First-principles data

face-centered cubic ruthenium metal | GGA-PBE | bulk modulus K: 309 GPa; vs measured: Ru (hcp, P63/mmc): bulk modulus = 327 GPa
GeC5 (P3m1, No. 156) | r²SCAN | calculated energy gap: 1.27 eV
moissanite-6H (silicon carbide), biaxially strained by +0.5% in the (0001) plane | r²SCAN | conduction-band effective mass: 0.47 m₀; vs measured: unstrained SiC (6H, P63mc): electron mass = 0.61 m_e
InBNSb (P3m1, No. 156), biaxially strained by -0.75% in the (11-20) plane | GGA-PBE | atomic volume: 17.5 Å3/atom
Al2Ni (P-3m1, No. 164) | revPBE | electronic DOS in a window of about ±0.2 eV centered on the Fermi energy: 0.431 states/eV per atom
TaTiO4 (P21/c, No. 14) | GGA-PBE | average distance from the Ti site to its 6 nearest neighbors: 2.083 Å
ZnGeTi2O6 (R3, No. 146), biaxially strained by -1% in the (0001) plane | mBJ | hole effective mass (harmonic mean over directions): 2.720 m₀
MnZn2O3 (Cm, No. 8) | SevenNet-l3i5 (machine-learned potential) | Debye temperature (elastic): 340.3 K
Sn5Si7 (P3m1, No. 156), biaxially strained by -0.8% in the (10-10) plane | LDA | atomic volume: 24.5 Å3/atom
Hf3ZrS8 (C2/m, No. 12), under uniaxial strain of +3% in the [001] direction, other dimensions fixed | PBE+D3(BJ) | conduction-band effective mass: 0.59 m₀
face-centered cubic copper, biaxially strained by +1.6% in the (001) plane | MEAM (force field) | E_strain: 2.158 meV atom⁻¹ | ⟨σ_∥⟩ (tension positive): 1.775 GPa
Mg3Zn2CdO6 (P31m, No. 157) | GGA-PBEsol | ΔH_f: -2.02 eV atom⁻¹
TiNiAl2 (Pmc21), +2% biaxial strain in the (100) plane | r²SCAN | electronic DOS in a window of about ±0.2 eV centered on the Fermi energy: 0.744 states/eV per atom
ZrMoC2 (P4/mmm, No. 123), same cell size and shape as TaMoC2 | GGA-PBEsol | second-order elastic constant C13: 146.4 GPa | second-order elastic constant C33: 809.3 GPa | second-order elastic constant C44: 179.1 GPa | Poisson's ratio (Voigt–Reuss–Hill average): 0.253 | isotropic aggregate V_P: 9.010 km/s | polycrystalline shear wave velocity: 5.180 km/s
BaMn2Bi2 (I4/mmm) | GGA-PBE | largest on-site spin moment: 3.735 μB; vs measured: ordered moment = 3.83 μB (ThCr2Si2-type, single crystal, for Mn, 4 K, single-crystal neutron diffraction)
zinc-blende InP (F-43m), -1.5% biaxial strain in the (001) plane | SevenNet-0 (machine-learned potential) | E_strain: 3.747 meV atom⁻¹ | ⟨σ_∥⟩ (tension positive): -1.519 GPa
Ge8SSe4Te3 (Pm, No. 6), +1.5% [010] uniaxial strain | r²SCAN | hole effective mass (harmonic mean over directions): 0.268 m₀
GeSi3 (P2/m), +1% uniaxial strain along [100] | GGA-PBE | lowest optical phonon frequency at Γ (imaginary shown as negative): 76.93 cm^-1
HfMo3N4 (P4/mmm) | MACE-MPA-0 (machine-learned potential) | second-order elastic constant C11: 357.1 GPa | second-order elastic constant C12: 331.1 GPa | second-order elastic constant C13: 214.1 GPa | second-order elastic constant C33: 529.8 GPa | second-order elastic constant C44: -1128 GPa
NiAs-type molybdenum mononitride (P63/mmc, No. 194), biaxially strained by +2.25% in the (0001) plane | GGA-PBEsol | (0001) out-of-plane strain: -1.278 %
PbZnS2 (R-3m) | GGA-PBEsol | second-order elastic constant C44: 30.71 GPa
VPtS2Se2 (Pm) | GGA-PBE | largest on-site spin moment: 1.327 μB
GeSi4 (R3m, No. 160), biaxially strained by -1.5% in the (0001) plane | GGA-PBEsol | calculated direct gap E_g,dir: 1.424 eV
MnCoPd3Ni3 (P-4m2, No. 115) | SevenNet-l3i5 (machine-learned potential) | G_Hill: 65.67 GPa | VRH-averaged elastic modulus E: 175.4 GPa | second-order elastic constant C11: 228.3 GPa | second-order elastic constant C12: 145.9 GPa | second-order elastic constant C13: 153.9 GPa | second-order elastic constant C33: 238.8 GPa